DFT results

We ran r²SCAN on Y3O4At (P4/mmm) (on the lattice of La3O4At) and found that its median optical transition energy E_med is 7.106 eV.
When YCu (Cmcm, orthorhombic) (in the YAu lattice) is calculated with HSE, the calculated E_gap is 0.00 eV. As measured, unstrained YCu (B2 (CsCl type), Pm-3m) has a band gap of 0 eV (a metal, no gap).
We ran MS1 on LuNi2Si3 (I4/mmm) and found that its density of electronic states g(E) within roughly 0.4 eV on either side of the Fermi level is 0.450 states/eV per atom.
When Nb3VAu2 (P-1, triclinic) is calculated with PET-OMAD-S (machine-learned potential), the B0 is 175 GPa.
When TmIn3 (Pm-3m, cubic) is calculated with GGA-PBEsol, the calculated E_gap is 0.00 eV. In experiments on it, the band gap is 0 eV (metallic, no gap).
When Cs2BiF6 (Fm-3m, cubic) is calculated with GGA-PBEsol, the V/N is 22.1 A^3/atom.
We ran HSE on Li2SnGeS4 (Cm, monoclinic) and found that its smallest first-neighbour distance of lithium is 2.473 Å and its maximum distance from Li to its first-shell neighbors is 2.487 Å.
When MgCoCu2B (P4/mmm, tetragonal) is calculated with PET-OMat-S (machine-learned potential), the wavenumber of the lowest-lying optical phonon at the Brillouin zone centre (negative if imaginary) is -30.30 1/cm.